Computed values

zinc-blende aluminum phosphide [No. 216], uniaxially strained by +3.6% along [110]
functional: PET-OMat-S+D3(BJ) (machine-learned potential)
E_strain: 9.419 meV/atom
σ_uniaxial (tensile > 0): 4.176 GPa

SnSiGe2 [P3m1], -2.4% uniaxial strain along [11-20]
functional: PET-MAD-S 1.6+D3(BJ) (machine-learned potential)
wavenumber of the lowest-lying optical phonon at the Brillouin zone centre (negative if imaginary): 41.36 cm-1

PbZnSe2 [No. 166]
functional: DFT-PBEsol
calculated density: 7.778 g/cm3
avg. NN distance rNN: 2.768 Å
length of lattice vector a: 3.988 Å
lattice parameter c: 20.02 Å
average distance from the Zn site to its 6 nearest neighbors: 2.683 Å

Ge2SeTe, sheet, +1% biaxial strain in its plane
functional: r2SCAN+rVV10
calculated band gap: 0.84 eV

BiMn3O6 [P63mc]
functional: PBE+U
mean atomic volume: 12.5 Å³/atom

Ga3AlN4 [No. 215]
functional: HSE06@PBE
calculated minimum direct energy gap: 3.639 eV
measured: Ga3AlN4 (alloy, P63mc): band gap 3.95 eV (film, 106 nm, 300 K, spectroscopic ellipsometry)

NaLiB2Br8 [Amm2]
functional: DFT-PBEsol
E_form: -0.96 eV per atom

lutetium nickel borocarbide (LuNi2B2C) [No. 139]
functional: MS2
remark: doubtful: the average over energy may be far from the value at the Fermi level itself, and can even change the other way
electronic DOS in a window of about ±0.2 eV centered on the Fermi energy: 0.484 states/eV per atom

VSnSe4, two-dimensional (2D) nanosheet, uniaxial strain εxx = -1%, x ∥ shortest lattice vector
functional: DFT-PBEsol
length of lattice vector a: 3.429 Å
unit-cell edge length b: 6.594 Å
avg. NN distance rNN: 2.517 Å
distance between the outermost atomic planes: 3.134 Å
min. Se–1NN distance: 2.465 Å
longest Se bond length in the first coordination shell: 2.728 Å

Cu5NiSn2 [Pm]
functional: DFT-PBE
electronic DOS in a window of about ±0.2 eV centered on the Fermi energy: 0.340 states/eV per atom

CuSnO2 [No. 74], +1% (100) biaxial strain
functional: DFT-PBEsol
calculated band gap: 0.00 eV

InGaN2 [No. 8], uniaxially strained by +1% along [001]
functional: GFN1-xTB (tight binding)
mean atomic volume: 15.0 Å³/atom

NbVO4 [No. 119]
functional: DFT-PBE
E_form: -2.47 eV per atom

wurtzite cadmium telluride
functional: DFT-PBE
C33: 62.37 GPa
C44: 10.90 GPa
VRH Poisson's ratio: 0.336
polycrystalline longitudinal sound velocity: 3.083 km s⁻¹
polycrystalline transverse sound velocity: 1.534 km s⁻¹
Debye temperature from elastic constants: 154.8 K
measured: CdTe (sphalerite, F-43m): Debye temperature 164 K (0 K); CdTe (zincblende, F-43m): Poisson's ratio 0.41, longitudinal speed of sound 3.35 km/s, transverse speed of sound 1.7 km/s (300 K)

GaAlN2 [No. 8], -3.6% (100) biaxial strain
functional: HSE06@PBE
calculated band gap: 4.30 eV

MnFePt6 [P4/mmm]
functional: DFT-r2SCAN
E_form: -0.42 eV per atom